Computed values

| crystal | symmetry | system | theory | remark | ω_max(Γ) [cm⁻¹] | expt. |
|---|---|---|---|---|---|---|
| chalcopyrite AgGaSe2 | I-42d | at 3 GPa | GGA-PBEsol | without LO-TO splitting | 256 | AgGaSe2 (I-42d) at ambient pressure: highest zone-centre phonon = 252.1 cm⁻¹ (polarised infrared spectroscopy) |
| Mg2HgZnTe4 | Pmm2 | +0.8% biaxial strain in the (100) plane | r²SCAN | without LO-TO splitting | 259 | - |
| cubic cadmium sulfide | No. 216 | uniaxial [111] strain of +0.8% | r²SCAN | without LO-TO splitting | 227 | CdS (F-43m): highest zone-centre phonon = 246 cm⁻¹ (film, 4.1 nm, 100 K, in situ resonant Raman) |
| GeSi7C2 | No. 160 | external pressure of 4 GPa | r²SCAN | without LO-TO splitting | 775 | - |
| SnGe3C2 | No. 8 | external pressure of 2 GPa | SevenNet-0 (machine-learned potential) | doubtful: it relaxed to a cell whose proportions differ from the given one's by over 8%; without LO-TO splitting | 1058 | - |
| NbTa2C3 | No. 71 | - | MACE-MPA-0 (machine-learned potential) | without LO-TO splitting | 627 | - |
| NbTiPb2O6 | No. 123 | (001) biaxial strain, ε = +1% | HSE | without LO-TO splitting | 627 | - |
| TaGe2 | P6222 | at 10 GPa | GGA-PBEsol | without LO-TO splitting | 272 | - |
| Mo2NbTaC2 | No. 156 | - | GGA-PBEsol | without LO-TO splitting | 665 | - |
| SrCaPb2TeS3 | Pm | - | GGA-PBEsol | without LO-TO splitting | 223 | - |
| Hf2SnS4Se2 | P-3m1 | - | HSE06+D3 | without LO-TO splitting | 328 | - |
| InGa2BSb4 | Pm | - | GGA-PBEsol | without LO-TO splitting | 484 | - |